| Formula | Symmetry | System | Theory | Volume per atom [Å³ per atom] | expt. |
|---|---|---|---|---|---|
| BaCu4As2 | R-3m | - | DFT (PBEsol) | 17.4 | volume = 18.09 Å³/atom (diffraction) |
| SrPt2AlGe | P4/nmm | - | PET-OMAD-S (machine-learned potential) | 19.2 | - |
| MnCo3 | P6_3/mmc | (0001)-plane biaxial strain: +2% | MEAM (force field) | 11.4 | - |
| Co4Al3Ge | P4/mmm | at 10 GPa | PET-OMat-S (machine-learned potential) | 11.2 | - |
| BaCa2Cu2In2 | R-3m | - | DFT (r2SCAN) | 29.4 | - |
| cadmium zirconate (CdZrO3) | R-3c | - | DFT (PBEsol) | 12.9 | - |
| Bi5As4Se | Immm | - | PET-OMat-S (machine-learned potential) | 27.8 | - |
| La2Zn5Ga3 | P-4m2 | - | DFT (PBEsol) | 19.0 | - |
| BaMgGa4 | P6/mmm | - | DFT (r2SCAN) | 22.8 | - |
| Rh2Cu7 | P-31m | - | DFT (r2SCAN) | 12.1 | - |
| W4Pd5Pt3 | C2 | - | DFT (r2SCAN) | 15.0 | - |
| Ta3MoC4 | Pm-3m | - | MS2 | 10.8 | - |
| SrAgAs | Immm | - | DFT (PBEsol) | 24.4 | SrAgAs (P63/mmc): volume = 24.55 Å³/atom (diffraction) |
| ordered In0.75Ga0.25Se | R3m | (0001)-plane biaxial strain: +2% | rev-vdW-DF2 | 29.3 | - |
| C4H3BrN2 | P2_1/c | - | rVV10 | 12.1 | volume = 12.61 Å³/atom (193 K, diffraction) |
| PtAlO4 | P-42_1m | - | PET-OMAD-S (machine-learned potential) | 9.8 | - |
| LaZrO2 | R-3m | - | DFT (PBEsol) | 13.8 | - |
| In7NAs6 | R3m | (0001)-plane biaxial strain: +1.6% | DFT (r2SCAN) | 27.2 | - |
| Rb3SbF6 | R3 | (0001)-plane biaxial strain: +1% | hybrid DFT (HSE06) | 21.7 | - |
| La4BiTe3 | Cmmm | - | HSE12s | 34.5 | - |
| SmIr3B | Pm-3m | (001)-plane biaxial strain: +1.5% | DFT (r2SCAN) | 15.5 | - |
| BaCa2Zn2CdIn | R3m | - | SG4 | 29.0 | - |
| Pt2AgCu2In | P3m1 | - | SevenNet-0 (machine-learned potential) | 16.0 | - |
| KNbSe2 | P6_3/mmc | - | MACE-MPA-0 (machine-learned potential) | 23.0 | volume = 22.34 Å³/atom (diffraction) |